Compound & Symmetry & System & expt. & Theory & Remark & Result \\
\hline
W4CuAgAl6 & C2/m & - & - & DFT (PBEsol) & - & B0 172 GPa \\
Y₂S₂Te & Immm, No. 71 & - & - & DFT (r2SCAN) & - & ΔHf -2.2 eV per atom \\
Al₂In₂NP₃ & Pmm2, No. 25 & uniaxial [010] strain of +3% & - & DFT (r2SCAN) & - & atomic volume 20 Å^3/atom \\
BiAgRb₂ & Cmcm, No. 63 & - & - & DFT (r2SCAN) & doubtful & hole effective mass mh* harmonically averaged over directions 2.266 m₀ \\
YScP & I4/mmm & - & - & hybrid DFT (HSE06) & - & calculated band-gap energy 0.0 eV \\
Ru₅Ti & P6̄2m, No. 189 & - & - & PBEsol+DMFT & - & max. long-lived d moment (PM state) 0.130 μB; maximum short-time (τ = 0) d-shell moment 1.576 μB; quasiparticle mass enhancement factor m*/mb 1.200 \\
ZrNa₂Li₂S₃Se & P1, No. 1 & - & - & DFT (PBEsol) & doubtful: it relaxed to a cell whose proportions differ from the given one's by over 8% & B0 11 GPa \\
AlAgTe₂ & R3̄m, No. 166 & - & - & DFT (r2SCAN) & - & low-frequency dielectric constant 12 \\
Sc2TeS & R3m & -2% biaxial strain in the (11-20) plane & - & hybrid DFT (HSE06) & - & calculated band-gap energy 0.0 eV \\
Zr6In2N & Fm-3m & - & - & DFT (PBEsol) & - & lowest ω_opt(Γ) (< 0 if imaginary) 76.02 1/cm \\
Ca6S5Se & C2/m & -2% uniaxial strain along [100] & - & DFT-LDA & - & calculated lowest direct band-gap energy E_dir 2.684 eV \\
Cd₆Se₃Te₂S & P31m, No. 157 & - & - & DFT (PBEsol) & - & B0 49 GPa \\
AlInScN₃ & P3m1, No. 156 & uniaxial [11̄00] strain of -0.75% & - & DFT (PBEsol) & - & atomic volume 11 Å^3/atom \\
Al₆P₃SbAs₂ & Cm, No. 8 & - & - & DFT (PBEsol) & doubtful & effective mass of electrons 0.32 m₀ \\
Ti₃La₄O₁₂ & R3̄, No. 148 & (0001) in-plane biaxial strain of +2.25%, no out-of-plane cell relaxation & - & DFT (r2SCAN) & - & lowest ω_opt(Γ) (< 0 if imaginary) 53.04 1/cm; ε∞ (isotropic average) 5.454; isotropically averaged refractive index n(λ → ∞) 2.335; optical birefringence (extraordinary minus ordinary) -0.177 \\
Hg₅S₂Se₂Te & R3m, No. 160 & - & - & PET-MAD-S 1.6 (machine-learned potential) & - & ΔHf -0.2 eV per atom \\
Sn4PbSi3 & R3m & - & - & PET-OMat-S (machine-learned potential) & - & atomic volume 31 Å^3/atom \\
PtNiV₁₀ & P1̄, No. 2 & - & - & GAM & - & DOS near EF (about ±0.4 eV) 1.051 states/eV per atom \\
In₂CdTe₂Se₂ & C2, No. 5 & - & - & DFT (PBEsol) & - & highest Gamma-point phonon wavenumber of the calculated cell 195.4 1/cm; hole effective mass mh* harmonically averaged over directions 0.150 m₀ \\
CsAgH3 & I4/mmm & - & - & hybrid DFT (HSE06) & - & calculated band-gap energy 3.0 eV \\
Zn₅Ge & C2/m, No. 12 & - & - & PET-OMat-S (machine-learned potential) & - & arithmetic mean of the Voigt and Reuss shear moduli 11.66 GPa; Young's modulus (Voigt–Reuss–Hill average) 32.90 GPa; Voigt-Reuss-Hill Poisson ratio ν_VRH 0.411; vL (polycrystal) 3.345 km s⁻¹; transverse sound velocity vt of the polycrystalline aggregate 1.301 km s⁻¹; Debye temperature from elastic constants 174.1 K \\
IrRbSe₂ & R3m, No. 160 & - & - & DFT (PBEsol) & - & elastic stiffness constant C13 35.51 GPa; elastic stiffness constant C33 79.55 GPa; elastic stiffness constant C44 27.30 GPa; Voigt-Reuss-Hill Poisson ratio ν_VRH 0.275; vL (polycrystal) 3.730 km s⁻¹; transverse sound velocity vt of the polycrystalline aggregate 2.079 km s⁻¹ \\
Na2AuH5 & I4mm & - & - & PBEsol+D3 & - & hole effective mass mh* harmonically averaged over directions 0.562 m₀ \\
BiSnCu & F4̄3m, No. 216 & - & - & DFT (r2SCAN) & - & lowest ω_opt(Γ) (< 0 if imaginary) 73.11 1/cm \\
black P & Cmce & - & a = 3.313, b = 4.374, c = 10.47 Å (orthorhombic black phosphorus, on the paper's own axes), density 2.69 g/cm³ (A17, 293 K) & r2SCAN+D3(BJ) & - & a-axis lattice constant 3.295 Å; lattice parameter b 10.62 Å; lattice constant c 4.443 Å; density ρ 2.647 g/cm^3; mean NN distance 2.208 Å; mean P–neighbor distance (3 nearest neighbors) 2.220 Å \\
RhMo & P4/mmm, No. 123 & - & RhMo (phase not stated): band gap 0 eV (a metal, no gap) & HSE12s & - & calculated band-gap energy 0.0 eV \\
NiSe₂ & P3̄m1, No. 164 & -1.2% equibiaxial strain in (0001) & - & vdW-DF-cx & - & lowest ω_opt(Γ) (< 0 if imaginary) 130.4 1/cm \\
CuPd₂V & P4/mmm, No. 123 & - & - & DFT (r2SCAN) & - & B0 191 GPa \\
AlLi₂H₅ & P4/mmm, No. 123 & - & - & GW (G0W0@r2SCAN) & - & calculated band-gap energy 3.7 eV \\
VCa₂O₃ & Immm, No. 71 & uniaxial [010] strain of -1.6% & - & hybrid DFT (HSE06) & - & calculated band-gap energy 3.5 eV \\
ZnNiAgSr & R3m, No. 160 & at the lattice parameters of SrIrNiZn & - & MS2 & - & DOS near EF (about ±0.2 eV) 0.471 states/eV per atom; average electron speed at the Fermi level 4.928 10⁵ m/s \\
SnInZn₂Ba & I4̄m2, No. 119 & at the lattice parameters of BaAu₂InSn & - & DFT (r2SCAN) & - & ρ(300 K) 25 μΩ-cm \\